Computed values

* hexagonal SrIr3Ga2 (P6/mmm), shear strain of +2.25% between the [1-100] and [11-20] directions: GGA-PBEsol (remark: doubtful) DOS within ~0.2 eV of EF 0.518 states/eV per atom
* monoclinic ZrTeS2 (Pm), +3% biaxial strain parallel to (001), zero out-of-plane strain: HSE06+D3(BJ) computed Eg^dir 1.154 eV
* tetragonal Ni8Zn (I4/mmm): MACE-MPA-0 (machine-learned potential) volume 11.1 Å^3/atom
* rhombohedral Hf5Al2N3 (R-3m), under uniaxial strain of +0.5% in the [11-20] direction: r²SCAN DOS within ~0.2 eV of EF 0.316 states/eV per atom, strain energy per atom 0.348 meV atom⁻¹, uniaxial stress (+ tensile, − compressive) 1.550 GPa
* tetragonal CsNaTlPO4 (I-4): r²SCAN effective mass of electrons 1.97 m0
* trigonal WMo2Se4Te2 (P3m1), under uniaxial strain of +3.6% in the [11-20] direction: rev-vdW-DF2 effective mass of electrons 0.70 m0
* triclinic C12H4I4Te2S4 (P-1): rVV10 VRH shear modulus G 6.32 GPa, Young's modulus (Voigt–Reuss–Hill average) 16.65 GPa, ν (Hill average) 0.317
* Y2Si2O7 (P21/m), -1% biaxial strain in the (010) plane: r²SCAN cell length a 4.991 Å, lattice parameter b 8.139 Å, unit cell dimension c 7.270 Å, crystal density 4.112 g/cc, average nearest-neighbor distance 1.723 Å, minimum first-shell distance around O 1.605 Å [measured: Y2Si2O7 (P21/m): a = 5.036, b = 8.065, c = 7.327 Å (single crystal, single-crystal X-ray diffraction, on the paper's own axes); unstrained Y2Si2O7 (phase not stated): density = 4.06 g/cm³]
* IrRh2CoAl4 (R-3m): MACE-MPA-0 (machine-learned potential) formation enthalpy -0.92 eV/atom
* Sc6ZnS2 (P-6): GGA-PBEsol DOS within ~0.4 eV of EF 1.031 states/eV per atom, relative energy vs. the P-62m ordering with 0% heteroatomic pairs -78.03 meV atom⁻¹
* hexagonal ScB2N3 (P63/m), in the unit cell of AlB2N3: r2SCAN+rVV10 effective mass of electrons 0.71 m0
* tetragonal CrRhPtPd (P4mm), biaxially strained by -1.5% in the (100) plane: GGA-PBEsol DOS within ~0.4 eV of EF 0.971 states/eV per atom, largest local spin magnetic moment μ_spin 1.285 μB, strain energy per atom 9.763 meV atom⁻¹, mean in-plane normal stress in the tension-positive convention -8.111 GPa
* tetragonal SrRuAs (P4/nmm): HSE06+D3(BJ) lowest zone-center optical phonon frequency (negative if imaginary) 108.4 cm-1
* orthorhombic Al3Ga4N4P3 (Imm2), under uniaxial strain of +3% in the [010] direction: rev-vdW-DF2 DOS within ~0.4 eV of EF 0.048 states/eV per atom, strain energy per atom 7.028 meV atom⁻¹, uniaxial stress (+ tensile, − compressive) 5.036 GPa
* tetragonal Pb3Hg2S4Se (I-4m2): revTPSS hole eff. mass (directional harmonic avg.) 0.849 m0
* tetragonal Sr4CuAuSb2 (P4/mmm), in the unit cell of Sr4CuAuBi2: MACE-MPA-0 (machine-learned potential) elastic stiffness coefficient c44 12.45 GPa, ν (Hill average) 0.234, polycrystalline longitudinal elastic wave velocity vl 2.888 km/s, transverse acoustic velocity vT in polycrystalline form 1.702 km/s, Debye temperature from elastic constants 176.8 K
* Pd2Ga3 (P63/mmc): GGA-PBEsol lowest zone-center optical phonon frequency (negative if imaginary) 66.73 cm-1
* cubic WAgCoCu (F-43m): WC mean carrier speed at the Fermi energy 2.200 10⁵ m/s, spin polarization ratio near the Fermi energy -45.16 %
* orthorhombic SnSi2O6 (C222), P2 ordered phase, 33% dissimilar pairs: HSE06 (remark: doubtful: it includes the strain energy of another functional's geometry) relative energy vs. the C222 ordering with 67% heteroatomic pairs 26.14 meV atom⁻¹
* monoclinic ordered Sn1.5Si1.5N4 (C2): GGA-PBEsol hole eff. mass (directional harmonic avg.) 1.433 m0
* monoclinic Pt2CuAl4 (C2/m): rev-vdW-DF2 DOS within ~0.2 eV of EF 0.307 states/eV per atom
* rhombohedral LiAlS2 (R3m): PET-MAD-S 1.6 (machine-learned potential) formation enthalpy -1.40 eV/atom
* hexagonal MgZr4InC2 (P-6m2): r²SCAN volume 18.8 Å^3/atom
* cubic Ni2SiO4 (Fd-3m), P = 20 GPa: revM06 net magnetization 0.57 μ_B/atom
* rhombohedral SrIn (R-3m), CuPt-type starting geometry: HSE06 elastic stiffness coefficient c44 19.54 GPa, energy relative to the R-3m phase 143.9 meV atom⁻¹
* monoclinic MgBeSnPbAs4 (C2), ordered variant in C2: MACE-MPA-0 (machine-learned potential) volume 26.0 Å^3/atom
* tetragonal Ru5CoNi2 (I4/mmm), P = 4 GPa: r²SCAN net magnetization 0.28 μ_B/atom
* LaCoZn3 (Pm-3m), at 15 GPa: mBEEF net magnetization 0.13 μ_B/atom
* trigonal SbI3 (P-31m): r2SCAN+rVV10 volume 41.3 Å^3/atom [measured: SbI3 (R-3): volume = 42.20 Å³/atom (diffraction)]
* orthorhombic ZnGaNO (Pca21): r²SCAN median energy of optical transitions 8.178 eV
* Zr7W6O30 (P3): r²SCAN formation enthalpy -2.86 eV/atom
* C8H4N2 (P21/c): rVV10 effective mass of electrons 2.39 m0